Computed values

1T-nickel ditelluride (P-3m1, no. 164), (10-10) facet, 16.6 Å film
functional: r²SCAN+rVV10
work function: 4.94 eV
experimental value: NiTe2 (P-3m1): work function 4.5 eV (single crystal, (0001) face, 300 K, low-energy cutoff in two-photon photoemission)

MgSb2 (P21/m), (010) surface, 8.1 Å film
functional: optB88-vdW
remark: doubtful: it includes the strain energy of another functional's geometry
surface energy: 0.28 J/m²

Ga6P2AsSb3 (P3m1, no. 156), neutral Ga vacancy (site 6 of 6), 36-atom cell
functional: PBEsol
calculated gap between filled and empty levels: 0.000 eV

BiSbSeSTe (P2/m, no. 10)
functional: PBE+D3(BJ)
density: 6.707 g/cm³
mean distance to the nearest neighbour: 2.811 Å
lattice constant a: 7.140 Å
lattice constant b: 4.126 Å
lattice constant c: 9.836 Å
β of the conventional cell: 103.4 °

SnPb3F8 (Pm-3m)
functional: WC
calculated band gap: 3.49 eV

C14 ZrAl2 (P63/mmc), Zn substituting for Al (site 1 of 2), 1 in 24
functional: r2SCAN
substitution energy: 0.10 eV

TiZrPTe2, neutral Ti vacancy in a sheet, 35-atom cell, from the pure elements
functional: PBE
remark: doubtful: it includes the strain energy of another functional's geometry
defect formation energy: 3.79 eV

dipotassium triselenide (Cmc21, no. 36), (110) facet, 12.0 Å film
functional: LDA
mean distance to the nearest neighbour: 2.709 Å
distance between the film's outermost nuclei: 11.06 Å
shortest distance between two atoms: 2.373 Å

inverse perovskite Ca3PbO, N incorporated on the O sublattice, 1 in 7
functional: SevenNet-l3i5+D3(BJ) (machine-learned potential)
substitution energy: 3.49 eV

potassium lanthanum oxide (KLaO2) (R-3m, no. 166), Ba incorporated on the La sublattice, 1 in 7
functional: PBEsol
net spin moment of the cell: 0.999 μB
largest spin moment on one atom: 0.085 μB

HfMoCN (P3m1), neutral Mo vacancy, 36-atom cell
functional: LDA
density of states within about 0.4 eV of the Fermi level: 0.386 states/eV per atom

In2Ga2Se3Te (P3m1, no. 156), Ge incorporated on the Ga sublattice (site 1 of 2), 25% Ge
functional: PBE+D3(BJ)
lattice constant a: 4.005 Å
lattice constant c: 16.50 Å
mean distance from the doped site to its 4 nearest neighbours: 2.585 Å
change in volume per atom: 1.318 %

IrPtSi2 (P21/m), Sb substituting for Si (6-fold site), 1 in 16
functional: PW91
density of states within about 0.4 eV of the Fermi level: 0.178 states/eV per atom

Mg3Zn3S5Se (P3m1), neutral Se-on-S antisite (site 5 of 5), 36-atom cell
functional: r2SCAN
mean outward shift of the defect site's first shell of neighbours: 0.087 Å
largest shift of a host atom: 0.100 Å

NiSi (Pmmn), (100) surface, 17.7 Å film
functional: r2SCAN
work function: 4.87 eV
experimental value: NiSi (Pnma): work function 4.84 eV

MgZnSi2O6 (R3, no. 146)
functional: PBE
lattice constant a: 4.794 Å
lattice constant c: 13.87 Å

ordered AlAs0.25P0.75 (P-43m, no. 215)
functional: r2SCAN
hole mass (harmonic mean over directions): 0.335 m_e
shear modulus (Hill average): 49.69 GPa
Young's modulus (Hill average): 125.2 GPa
highest zone-centre vibration of the computed cell: 427.3 cm⁻¹
energy of mixing from AlP and AlAs in the F-43m structure: 5.273 meV/atom
Poisson's ratio (Hill average): 0.260

Co-Ag compound CoAg (P-6m2, no. 187), (11-20) facet, 6.7 Å film
functional: PBEsol
mean distance to the nearest neighbour: 2.438 Å
distance between the film's outermost nuclei: 5.681 Å
shortest distance between two atoms: 2.196 Å

Sr-Al compound SrAl4 (I4/mmm, no. 139), (100) facet, 4.4 Å film
functional: PBEsol
surface energy: 0.96 J/m²

omega-phase titanium, (0001) facet, 6.5 Å film
functional: PBE
work function: 3.36 eV
experimental value: Ti (hcp, P63/mmc): work function 4.45 eV ((0001) face)

ScInN2 (C2/m), (010) surface, 6.5 Å film
functional: vdW-DF-cx
electron affinity: 3.86 eV

NbSi6C7 (R3m)
functional: MACE-MPA-0 (machine-learned potential)
bulk modulus: 204 GPa

orthorhombic molybdenum digermanide, (100) facet, 9.5 Å film
functional: MACE-MPA-0 (machine-learned potential)
surface energy: 1.51 J/m²

Sb2SeTe2 (R3m, no. 160), sheet, 1 layer
functional: r²SCAN+D4
remark: doubtful
ionization potential: 5.04 eV

SrTiO3 (R3m), Bi substituting for Ti, 1 in 7
functional: r²SCAN+rVV10
net spin moment of the cell: 1 μB
largest spin moment on one atom: 0.130 μB

S phase (MgCuAl2), (010) facet, 13.8 Å film
functional: r2SCAN
remark: doubtful: it includes the strain energy of another functional's geometry
surface energy: 1.17 J/m²

Bi4Te2Se (R-3m, no. 166)
functional: SevenNet-0 (machine-learned potential)
volume: 34.7 Å³ per atom

Ru2Co2Pt3Ge2Si2 (P3m1)
functional: MACE-MPA-0 (machine-learned potential)
energy of formation: -0.22 eV per atom

γ-lithium iron dioxide
functional: PBE
remark: not the ground state
lattice constant a: 4.041 Å
lattice constant c: 8.362 Å
density: 4.611 g/cm³
mean distance to the nearest neighbour: 2.005 Å
shortest distance between two atoms: 1.999 Å
experimental value: a = 4.057, c = 8.759 Å (α, ordered tetragonal, annealed at 570 C); LiFeO2 (cubic, Fm-3m): density 4.368 g/cm³ (single crystal)

gallium aluminum nitride (Ga5AlN6) (Cm, no. 8)
functional: PBE0@PBE
calculated widest gap near the Fermi level: 4.231 eV
calculated gap between filled and empty levels: 4.231 eV

Ti4CN3 (Pm-3m, no. 221)
functional: PET-OMAD-S (machine-learned potential)
shear modulus (Hill average): 182.0 GPa
Young's modulus (Hill average): 448.9 GPa
energy of mixing from TiN and TiC in the Fm-3m structure: -32.01 meV/atom
Poisson's ratio (Hill average): 0.233
longitudinal speed of sound in a polycrystal: 9.827 km/s
transverse speed of sound in a polycrystal: 5.798 km/s

Pb2SnS2Te (P3m1, no. 156), (11-20) facet, 8.7 Å film
functional: HSE03
electron affinity: 3.38 eV